DFT results

Compound & Space group & Case & Theory & Remark & Result & experimental value \\
\hline
Pt7Ni & P2/m & - & MEAM (force field) & - & frequency of the lowest Γ-point optical mode (negative values denote imaginary frequencies) 59.46 cm⁻¹ & - \\
gallium monophosphide & R-3m & - & GFN1-xTB (tight binding) & without LO-TO splitting & highest Γ-point phonon frequency 393 cm⁻¹ & GaP (zinc blende, F-43m): highest zone-centre phonon 367.3 cm⁻¹ (300 K, Raman scattering) \\
W3MoO12 & Pmm2 & -2.4% biaxial strain in the (001) plane & DFT (PBE) & - & volume per atom 14 Å^3/atom & - \\
SnSi2Ge3 & I-4m2 & - & DFT (PBEsol) & - & frequency of the lowest Γ-point optical mode (negative values denote imaginary frequencies) 57.93 cm⁻¹ & - \\